DFT results

When Na3TeF [Pm-3m] is calculated with WC, the bulk modulus is 30 GPa.
We ran DFT-r2SCAN on NbTaY$_2$O$_8$ [#5] and found that its m$_h$* (harmonic average over directions) is 1.823 m_0.
When a neutral nickel-on-indium antisite defect (9-fold site) in In$_5$NiLa$_3$ [#157] (27-atom cell, from the pure elements) is calculated with MACE-MPA-0 (machine-learned potential), the formation energy E$_f$ is 0.46 eV.
We ran optPBE-vdW on CuAg$_7$(100) surface [#65] (19.4 Å film) (remark: doubtful: it includes the strain energy of another functional's geometry) and found that its surface energy is 1.06 J m-2.
We ran MACE-MPA-0 (machine-learned potential) on a neutral Se vacancy (site 1 of 3) in ZnGaAlSe3Te [P1] (35-atom cell, from the pure elements) and found that its formation energy E$_f$ is 2.92 eV.
We ran HISS on a thin film exposing the (100) face of MoZrHf (about 8 Å thick) and found that its density of states within about 0.2 eV of the Fermi energy is 0.846 states/eV per atom.
When In$_2$Hf$_6$S [#225] is calculated with DFT-PBEsol, the wavenumber of the lowest-lying optical phonon at the Brillouin zone centre (negative if imaginary) is 66.10 cm^-1.
We ran DFT-HSE06 on CuLi$_4$NCl$_2$(100) surface [#71] (9.0 Å film) and found that its computed band gap is 0.61 eV.
When Sc$_3$AsTe$_3$ [#11] is calculated with DFT-r2SCAN, the cell length a is 8.200 Å, the unit-cell parameter b is 4.037 Å and the unit cell dimension c is 11.45 Å.
We ran DFT-HSE06 on a thin film exposing the (100) face of SnZnCo (about 10 Å thick (on the ordered crystal's own axes), with Mn for the outermost Co) and found that its computed band gap is 0.00 eV.
When germanium on the tin site (site 3 of 3) in Sn$_4$Zn$_3$AgCa$_2$ [#21] (1 in 12) is calculated with DFT-HSE06 (remark: doubtful: it includes the strain energy of another functional's geometry), the substitutional energy is -0.01 eV.
We ran MACE-MPA-0 (machine-learned potential) on FeTi$_5$N$_6$(010) surface [#12] (13.4 Å film) (remark: not the ground state) and found that its surface energy is 2.26 J m-2.
We ran MS0 on a neutral sodium-on-iron antisite defect in FeAcNaH$_6$ [#156] (54-atom cell, from the pure elements) (remark: doubtful: it includes the strain energy of another functional's geometry) and found that its formation energy E$_f$ is 2.46 eV.
We ran PET-MAD-S 1.6 (machine-learned potential) on a neutral Hg vacancy in HgAl2Po4 [I-4] (35-atom cell, from the pure elements) and found that its formation energy E$_f$ is 0.85 eV.
When the (110) surface of NbW4Mo [Amm2] (7.8 Å film) is calculated with DFT-PBEsol, the WF is 4.31 eV.
We ran rev-vdW-DF2 on Sb substituting for Bi in PtBiSe [P213] (1 in 8) (remark: doubtful: it includes the strain energy of another functional's geometry) and found that its substitutional energy is -0.15 eV.
When a neutral vacant silver site (14-fold site) in Ag$_3$ZrSc$_4$ [#123] (32-atom cell) is calculated with OFR2, the density of states within about 0.4 eV of the Fermi energy is 1.096 states/eV per atom.
When Ni$_3$Co$_2$(110) surface [#139] (6.9 Å film) is calculated with WC (remark: doubtful: it includes the strain energy of another functional's geometry), the surface energy is 3.11 J m-2.
We ran PET-OMat-S (machine-learned potential) on TiHfN$_2$Se [#12] and found that its transverse sound velocity v$_t$ of the polycrystalline aggregate is 2.992 km/s and its θ$_D$ from elastic constants is 410.3 K.
When a neutral vacant arsenic site (next to 4 Ga) in Ga$_3$BNAs$_3$ [#1] (32-atom cell, from the pure elements) is calculated with DFT-PBEsol, the formation energy E$_f$ is 0.72 eV.
When Co$_3$Fe$_4$ [#166] is calculated with DFT-r2SCAN, the density of states within about 0.2 eV of the Fermi energy is 0.390 states/eV per atom, the spin polarisation in the vicinity of the Fermi level is -31.87 % and the largest local magnetic moment (spin contribution) is 3.016 μ_B.
We ran DFT-r2SCAN on a neutral vacant lanthanum site (14-fold site) in Co$_2$La$_5$Ge [#69] (32-atom cell, from the pure elements) and found that its formation energy E$_f$ is 0.65 eV.
When a neutral iron-on-silicon antisite defect (site 2 of 4) in FeRuLa$_2$Si$_4$ [#38] (32-atom cell, from the pure elements) is calculated with OFR2 (remark: doubtful: it includes the strain energy of another functional's geometry), the formation energy E$_f$ is 2.20 eV.
When a neutral Ga-on-As antisite (site 5 of 6) in InGaAl4As6 [Pm] (24-atom cell) is calculated with DFT-PBEsol (remark: doubtful), the computed maximum gap around the Fermi energy is 0.303 eV.
When MgSr$_2$Sb$_2$ [#36] is calculated with DFT-PBEsol, the bulk modulus is 33 GPa.
When Ag3AsSe4 [Pmn21] is calculated with PET-MAD-S 1.6 (machine-learned potential), the V/N is 25.2 A^3/atom.
We ran DFT-HSE06 on gadolinium on the bismuth site in GeBi$_2$Te$_4$ [#166] (1 in 8) and found that its computed maximum gap around the Fermi energy is 1.148 eV, its computed highest occupied to lowest unoccupied eigenvalue gap is 1.148 eV, its total magnetization of the cell is 7 μ_B and its largest local magnetic moment (spin contribution) is 7.088 μ_B. As measured, undoped GeBi2Te4 (R-3m) has a band gap of 0.2 eV.
We ran BEEF-vdW on a thin film exposing the (11$\bar{2}$0) face of LuFrSe$_2$ (about 8 Å thick (on the ordered crystal's own axes), with Tl for the outermost Fr) and found that its ionization potential (IP) is 5.18 eV.
We ran DFT-r2SCAN on YLaTe$_2$O$_2$ [#41] and found that its avg. distance from Y to its 4 NNs is 2.396 Å.
When Sn$_4$SbP$_2$(10$\bar{1}$1) surface [#166] (10.5 Å film) is calculated with DFT-r2SCAN, the WF is 4.59 eV.
We ran DFT-HSE06 on a neutral Sb vacancy in Al8P3As4Sb [Pm] (64-atom cell, from the pure elements) (remark: doubtful: it includes the strain energy of another functional's geometry) and found that its formation energy E$_f$ is 2.84 eV.
When NiSbAs [#31] is calculated with DFT-HSE06 (remark: doubtful: it includes the strain energy of another functional's geometry), the heat of formation is -0.28 eV/atom.